Calculated properties

[HSE] 2H-tungsten disulfide (P63/mmc, #194): electron Fermi-surface complexity factor calculated with the HSE06 hybrid functional = 5.9, HSE06 electron effective mass along the lightest direction = 0.54 m0, HSE06 electron effective mass along the heaviest direction = 0.58 m0, min[E_CB2(k) − E_CB1(k)] for k near the CBM (HSE06) = 0.00 eV, assured Fermi surface complexity factor for electrons from HSE06 = 5.7, assured DOS mass m_d* for electrons from HSE06 = 1.78 m0
[HSE] Li2Ti6O13 (C2/m): calculated direct band gap = 4.63 eV [expt.: band gap 3.52 eV (powder)]